Within r²SCAN, orthorhombic ScOsP (Ima2) is found to have a compression modulus of 206 GPa. monoclinic PdSeO4 (C2/c) was studied in HSE06, where its calculated minimum direct energy gap equals 3.46 eV and its calculated band-gap energy (incl. SOC) equals 3.27 eV. Within r²SCAN, tetragonal CaMgSi2N4 (I-4) is found to have a crystal density of 3.25 g/cm³ and a cohesive energy of 5.36 eV/atom. Within r²SCAN+rVV10, tetragonal Y4HfN5 (I4/m) is found to have a formation energy of -2.05 eV/atom. Zr30Nb6C30F (Cm) (no spin) was studied in r²SCAN, where its volume equals 13.7 A^3/atom. Within PBE0, orthorhombic Sr24Ca7PtO32 (Amm2) is found to have a formation energy of -2.72 eV/atom. The (110) surface plane of cubic MgCd7Te8 (F-43m) was studied in r²SCAN+rVV10, where its surface formation energy equals 0.39 J/m². Within HSE06, rhombohedral PbSnTe2 (R-3m) is found to have a calculated minimum direct energy gap of 0.72 eV and a calculated band-gap energy (incl. SOC) of 0.13 eV. Within r²SCAN, tetragonal FeNi12Sn3 (P4/mmm) (remark: the magnetic order is undecided) is found to have a largest local moment of 3.24 μ_B, a μ0M of 0.37 T, an absolute value of the spin polarization at EF of 33 % and a lowest energy among non-FM spin configurations, referenced to FM of 1 meV per magnetic atom. Within r²SCAN, orthorhombic Sc5AsS4 (Immm) is found to have a formation energy of -2.01 eV/atom. Within r²SCAN, the (301) surface plane of tetragonal CoNi8 (I4/mmm) (remark: on (301), next to Co and Ni) is found to have a r²SCAN barrier height ΔE‡ for dissociating adsorbed N2 of 2.18 eV, a N2 dissociation barrier starting from the gas-phase molecule at the r2SCAN level of 1.69 eV, a r2SCAN energy of N2 fragments coadsorbed on neighboring sites of -0.02 eV and a N2 dissociation TS energy (r2SCAN) of 1.693 eV. Within r²SCAN+rVV10, the (100) surface plane of monoclinic BaPt2SnBi (P21/m) is found to have a surface formation energy of 0.87 J/m². monoclinic CaGeSe2 (Pm) was studied in r²SCAN+rVV10, where its volume equals 25.1 A^3/atom. The (310) surface plane of cubic BaPbO3 was studied in r²SCAN+rVV10, where its surface formation energy equals 1.16 J/m². Within RPA on RPBE's orbitals, for r²SCAN's lowest face, CrB-type NiB is found to have a surface energy γ (RPA) of 1.82 J/m². Within PET-MAD, on structures that it relaxed and DFT didn't, the (110) surface plane of tetragonal CeTc4P2 (P42/mnm) (remark: on the Tc side of (110)) is found to have a MLIP activation barrier Ea for H2 dissociation from the gas phase at MLIP-optimized geometries of 0.00 eV. The (041) surface plane of orthorhombic LaGe (Cmcm) was studied in r²SCAN, where its workfunction equals 2.07 eV. Within r²SCAN+rVV10, rhombohedral LiBa2Zn16 (R3m) is found to have a net magnetic moment μ of 0.00 Bohr magnetons per atom. hexagonal Cs6MgO4 (P63mc) was studied in r²SCAN+rVV10, where its Debye average elastic wave velocity (vm) equals 1.21 km s⁻¹, its maximum speed of sound in any direction equals 3.40 km s⁻¹, its slowest speed of sound in any crystal direction equals 0.76 km s⁻¹, its longitudinal acoustic impedance of the polycrystalline aggregate equals 13.7 MRayl and its Cahill–Watson–Pohl κL,min at T = 300 K equals 0.31 W/(m K). Within HSE06, CaHfN2 (I41/amd) is found to have a calculated bandgap of 1.07 eV. Within r²SCAN, tetragonal AgPd3S4 (P42/m) is found to have a crystal density of 6.29 g/cm³, an E_hull (compound itself excluded from the hull) of 23 meV/atom, a cohesive energy of 3.72 eV/atom and a DOS at EF of 0.27 per eV per atom. Within r²SCAN+rVV10, the (01-13) surface of Na4Ti5O12 (P-3) (remark: perhaps lowered by a distortion) is found to have a surface formation energy of 1.15 J/m². Within HSE06+D3, TaMo7F48 (Immm) (remark: the magnetic order is undecided) is found to have a net magnetic moment μ of 0.02 Bohr magnetons per atom. Within HSE06, as a correction to r²SCAN+rVV10, the (100) surface of Ga4SnSb2Se (I-42m) (remark: about 0.4 eV more on a face of like energy) is found to have an E_vac − E_VBM (HSE06) of 4.43 eV and an electron affinity χ calculated with HSE06 of 3.77 eV. orthorhombic Mg2ZnSeS2 (Cmc21) was studied in a hybrid's calculation of manganese's light (HSE06 ΔSCF on r²SCAN+U's structure, scaled to measurement), where its luminescence energy of divalent manganese equals 2.203 eV. Within r²SCAN, the (110) surface of Ag24TaSb7S32 (Cm) is found to have a surface formation energy of 0.18 J/m². Within G0W0 with spin-orbit coupling, tetragonal MgIn2GeN4 (I-42m) is found to have a calculated bandgap of 2.09 eV. Within r²SCAN, Se_i in monoclinic Zr5O2N (C2/c) (remark: with the framework broken) is found to have a Se–host binding energy for a single guest atom of -0.01 eV. Within r²SCAN, osbornite (TiN) is found to have an elongation of the equilibrium morphology of 1, a flatness of the minimum-surface-energy crystal shape of 1, a surface energy weighted by Wulff facet area fractions of 1.52 J/m² and a ΔEf (5 nm particle) of -1.809 eV/atom. orthorhombic RbFeCl4 (Pnma) was studied in r²SCAN+U+rVV10, where its calculated bandgap equals 2.82 eV. Within the study of a defect (r²SCAN+rVV10, against HSE06's band edges, with one trapped carrier's self-interaction removed), Sb_Te in tetragonal Cd2TeSe (P-4m2) is found to have a defect formation energy (DFE) with EF at the center of the band gap, under defect-favoring growth conditions of 0.94 eV. Within r²SCAN, the (10-11) surface plane of rhombohedral Hf4N3 (R3m) (remark: on the first side of (10−11), next to Hf, at a higher saddle than the lowest, with the bond at 1.23 Å) is found to have a N2 dissociation TS energy (r2SCAN) of -1.610 eV.